[SCAN] CsCl-type RhFe: volume = 13.4 Å3/atom [experiment: volume 13.41 Å³/atom (diffraction)]
[PBEsol] K2ClBr (space group R-3m), under biaxial strain of -1% in the (0001) plane: volume = 32.1 Å3/atom
[PET-OMAD-S+D3(BJ) (machine-learned potential)] Cd2Zr2P3Cl3 (space group C2/m): volume = 21.0 Å3/atom
[MACE-MPA-0 (machine-learned potential)] Pb2ZrSnO6 (space group Amm2), under biaxial strain of -2% in the (100) plane: volume = 14.4 Å3/atom